monoclinic AgCu4As3S4 (space group Pm, #6) ((001) biaxial strain, ε = +1.5%) was studied in DFT (PBE), where its density of electronic states g(E) within roughly 0.4 eV on either side of the Fermi level equals 0.334 states/eV per atom, its energy difference ΔE with respect to the unstrained lattice equals 2.374 meV atom⁻¹ and its average of the two in-plane principal stresses (tension taken as positive) equals 1.264 GPa.
Within PBEsol0, trigonal ordered GaTe0.5Se0.25S0.25 (space group P3m1, #156) ((0001) biaxial strain, ε = +2.4%) (remark: doubtful: the step to a band edge, which was taken from another method's bands, may not hold here) is found to have a calculated direct gap Eg,dir of 0.827 eV.
Within DFT (r2SCAN), a sheet of PtSe2 is found to have a length of lattice vector a of 3.704 angstrom, a mean distance to the closest neighbouring atom of 2.512 angstrom, a vertical height h between the lowest and highest atoms of 2.637 angstrom, a shortest Se nearest-neighbour distance of 2.512 angstrom and a distance from selenium to the furthest atom in its first coordination sphere of 2.512 angstrom.
Within DFT (PBEsol), orthorhombic K3TaNb2O9 (space group Amm2, #38) ((100) biaxial strain, ε = +4.5%) (remark: doubtful) is found to have a mh* (harmonic average over directions) of 1.696 m0.
Within DFT (PBE), hexagonal ordered Pt2Ge1.5Si1.5 (space group P-6m2, #187) is found to have a length of lattice vector a of 4.021 angstrom, a lattice parameter c of 12.37 angstrom, a D_calc of 10.38 g cm⁻³ and a mean distance to the closest neighbouring atom of 2.527 angstrom.
Experiment gives Cd0.2Zn0.8Se (alloy, zincblende, F-43m) a band gap of 2.37 eV (film, 300 K, spectroscopic ellipsometry). tetragonal ordered Cd0.2Zn0.8Se (space group I-4m2, #119) ((100) biaxial strain, ε = -2%) was studied in DFT (PBEsol), where its calculated direct gap Eg,dir equals 0.961 eV.
tetragonal Y2O2Te (space group I4/mmm, #139) was studied in DFT (r2SCAN), where its mh* (harmonic average over directions) equals 0.434 m0.
Within PW91, monoclinic Fe3Co3Pd2Ni4 (space group Cm, #8) is found to have a net magnetic moment μ of 1.38 μB per atom.